First-principles data

Crystal	Symmetry	Case	Functional	Average volume per atom [Å³ per atom]	measured
La	Im-3m	at 2 GPa	r²SCAN	35.9	La (Fm-3m) at ambient pressure: volume = 37.30 Å³/atom (diffraction)
Hf1 N2 V1	Ama2, #40	-	SevenNet-l3i5 (machine-learned potential)	10.4	-